Ga3Pt2 (space group P-3m1, no. 164) by GGA-PBEsol -> shear modulus 44 GPa, Young's modulus 121 GPa
KGe3P3 (space group Pmc2_1, no. 26) by derived from HSE06, and from the study of doping limits (r²SCAN, against HSE06's band edges) -> span between the two doping limits 0.55 eV
MgTa2N4 (space group Cmcm), interstitial Al by a hydrogen-like model (on r²SCAN's band mass) (remark: a hydrogen-like estimate) -> defect's donor level, below the conduction-band bottom 0.00 eV, defect's deepest level, from the nearer band edge 0.01 eV
PtCaSi2 (space group Cmcm, no. 63) by r²SCAN -> volume 18.6 Å³ per atom
B20 PtAl (space group P213) by RPA on RPBE's orbitals, for r²SCAN's lowest face -> surface energy by the RPA 1.80 J/m²
ZnNd3N (space group Pm-3m, no. 221) by r²SCAN -> formation energy -0.74 eV per atom
Co20Mn3B6 (space group Fm-3m, no. 225) by r²SCAN -> magnetic moment 1.30 μB per atom; vs experiment: Co20Mn3B6 (alloy, Fm-3m): saturation moment per atom = 0.6931 μB (6 K, SQUID magnetometry)
Hg2Rb3Cl7 (space group I4/mmm, no. 139) by r²SCAN -> theoretical least direct gap 2.19 eV
Fe2Mn3 (space group R-3m, no. 166) by r²SCAN (remark: the magnetic order is undecided) -> largest atomic moment 3.60 μB, magnetisation 0.00 T, size of the spin polarisation at Fermi level 0.00 %, lead of parallel spins over the best other order -49 meV per magnetic atom
BaCuO4 (space group P-1, no. 2) by r²SCAN+U -> theoretical band gap 1.03 eV
Sn24Ge7O40Se (space group P1, no. 1) by r²SCANh -> formation energy -1.40 eV per atom
InZn2Sb5 (space group Cm, no. 8), (11-1) facet by RPBE (remark: perhaps lowered by a distortion) -> surface energy 0.09 J/m²
WScB4 (space group Immm, no. 71), (011) facet by r²SCAN -> surface energy 2.40 J/m²
MoUC2 (space group Pnma, no. 62), (012) facet by r²SCAN -> surface energy 2.49 J/m²
BaPd2Au3 (space group P6/mmm) by r²SCAN -> density 12.48 g/cm³, energy above competing phases -10 meV/atom, cohesive energy 3.95 eV/atom, states at Fermi level 0.26 per eV per atom
pseudobrookite cobalt dititanate by r²SCAN+U -> volume 11.5 Å³ per atom
VCdO3 (space group Pnma, no. 62) by r²SCAN -> volume 13.4 Å³ per atom; vs experiment: volume = 13.39 Å³/atom (diffraction)
InSbO3 (space group Pna2_1, no. 33), (310) facet by r²SCAN (remark: may be polar) -> surface energy 0.78 J/m²
Cr3C2 (chrome carbide) (space group Cmcm, no. 63) by r²SCAN -> magnetic moment 0.00 μB per atom
MnPt4Cu3 (space group I4/mmm) by r²SCAN -> largest atomic moment 3.95 μB, magnetisation 0.00 T, size of the spin polarisation at Fermi level 0.00 %, lead of parallel spins over the best other order -68 meV per magnetic atom
Bi2AgPt (space group P-3m1, no. 164), (0001) facet by r²SCAN -> surface energy 0.67 J/m²
GaMn6V5 (space group Immm, no. 71) by r²SCAN -> magnetic moment 0.37 μB per atom
GaCu2La2 (space group Cmmm, no. 65) by r²SCAN -> formation energy -0.35 eV per atom
Hf2TiN (space group C2221), (110) surface by r²SCAN -> surface energy 2.26 J/m²